DFT results

- GeSi2 (I-4m2): DFT (r2SCAN) lattice parameter a 3.896 angstrom, lattice constant c 16.51 angstrom, density 3.414 g cm⁻³, average nearest-neighbor distance 2.379 angstrom, shortest bond length from Ge to its first coordination sphere 2.393 angstrom, maximum first-shell bond length around germanium 2.397 angstrom
- Ag2AlBS4 (I-4), -0.75% biaxial strain in the (001) plane: DFT (r2SCAN) lattice parameter a 5.548 angstrom, lattice constant c 9.649 angstrom, density 4.269 g cm⁻³, average nearest-neighbor distance 2.133 angstrom, shortest bond length from Al to its first coordination sphere 2.263 angstrom, maximum first-shell bond length around aluminum 2.263 angstrom
- Ta₂Nb₂CN (P3m1): DFT (r2SCAN) lattice parameter a 3.117 angstrom, lattice constant c 9.793 angstrom, density 11.57 g cm⁻³, average nearest-neighbor distance 2.179 angstrom
- body-centered tetragonal indium: DFT (r2SCAN) (remark: doubtful: the k-mesh, or the interpolation on it, may be too coarse) lattice parameter a 3.288 angstrom, lattice constant c 4.848 angstrom, average nearest-neighbor distance 3.288 angstrom, shortest bond length from In to its first coordination sphere 3.288 angstrom, maximum first-shell bond length around indium 3.359 angstrom; vs measured: a = 3.253, c = 4.947 Å (In type, tI2, 298 K)
- ScInN₂ (R3̄m), biaxial ε∥ = -0.75%, (0001) plane: DFT (PBEsol) lattice parameter a 3.211 angstrom, lattice constant c 31.52 angstrom, density 6.648 g cm⁻³, average nearest-neighbor distance 2.258 angstrom, shortest bond length from Sc to its first coordination sphere 2.225 angstrom, maximum first-shell bond length around scandium 2.256 angstrom
- KC (Immm): hybrid DFT (HSE06) (remark: doubtful: two programs disagree under PBEsol) lattice parameter a 4.782 angstrom
- Na2CaSbH (P4/mmm): DFT (r2SCAN) lattice parameter a 4.644 angstrom, lattice constant c 5.019 angstrom, density 3.203 g cm⁻³, average nearest-neighbor distance 2.552 angstrom
- RuCo₂Ag (P3m1): DFT (r2SCAN) lattice parameter a 2.650 angstrom, lattice constant c 8.702 angstrom, density 10.25 g cm⁻³, average nearest-neighbor distance 2.502 angstrom, shortest bond length from Ru to its first coordination sphere 2.542 angstrom, maximum first-shell bond length around ruthenium 2.923 angstrom
- Cd4SSe2Te (Pmm2): DFT (r2SCAN) lattice parameter a 4.380 angstrom, length of lattice vector b 4.381 angstrom, lattice constant c 12.27 angstrom, density 5.413 g cm⁻³, average nearest-neighbor distance 2.648 angstrom
- Ba₄O₃ (P4̄3m), biaxial ε∥ = +2.4%, (111) plane: hybrid DFT (HSE06) lattice parameter a 6.102 angstrom, density 4.372 g cm⁻³, average nearest-neighbor distance 2.548 angstrom, shortest bond length from Ba to its first coordination sphere 2.540 angstrom, maximum first-shell bond length around barium 2.600 angstrom, lattice strain perpendicular to the (111) planes -2.300 %
- FeSi-type ruthenium monosilicide (P2₁3): hybrid DFT (HSE06) lattice parameter a 4.683 angstrom, density 8.351 g cm⁻³, average nearest-neighbor distance 2.362 angstrom, shortest bond length from Ru to its first coordination sphere 2.362 angstrom, maximum first-shell bond length around ruthenium 2.868 angstrom; vs measured: a = 4.7 Å (cubic, T^4), density 8.25 g/cm³ (FeSi type)
- HgSnSe (P3m1): DFT (PBEsol) lattice parameter a 4.117 angstrom, lattice constant c 5.340 angstrom, density 8.437 g cm⁻³, average nearest-neighbor distance 2.907 angstrom, mean separation ⟨d⟩ between mercury and its 6 closest neighbors 3.037 angstrom
- LuIrSi₃ (I4mm): DFT (PBEsol) lattice parameter a 4.110 angstrom, lattice constant c 9.727 angstrom, density 9.122 g cm⁻³, average nearest-neighbor distance 2.459 angstrom
- bismuth oxyselenide (Bi₂O₂Se) (I4/mmm): DFT (r2SCAN) lattice parameter a 3.896 angstrom, lattice constant c 12.29 angstrom, density 9.417 g cm⁻³, average nearest-neighbor distance 2.516 angstrom; vs measured: a = 3.891, c = 12.213 Å (diffraction)
- NaAl₂S₃I (Cm), biaxial ε∥ = -0.75%, (001) plane: DFT (r2SCAN) lattice parameter a 12.40 angstrom, length of lattice vector b 3.725 angstrom, lattice constant c 8.014 angstrom, density 2.707 g cm⁻³, average nearest-neighbor distance 2.358 angstrom, shortest bond length from Na to its first coordination sphere 2.736 angstrom
- As4Se3 (R-3m), at 4.5 GPa: r²SCAN+D3(BJ) lattice parameter a 3.719 angstrom, lattice constant c 36.34 angstrom, density 6.141 g cm⁻³, average nearest-neighbor distance 2.587 angstrom, shortest bond length from Se to its first coordination sphere 2.589 angstrom, maximum first-shell bond length around selenium 2.742 angstrom